Compound; Space group; Case; Functional; Theoretical band gap Eg [eV]; observed
Cs6Au4BrCl; I4/mmm; -; rev-vdW-DF2; 1.66; -
β-silver aluminium oxide; -; ε_biax = -3.6% in the (001) plane, all other strains zero; hybrid DFT (HSE06); 2.51; unstrained AgAlO2 (Pna21): band gap 2.95 eV (powder)
GeInSbSe; P3m1; -; EV93; 0.56; -
Pd5In; P4/mmm; keeping the Au5In lattice; DFT (PBEsol); 0.00; -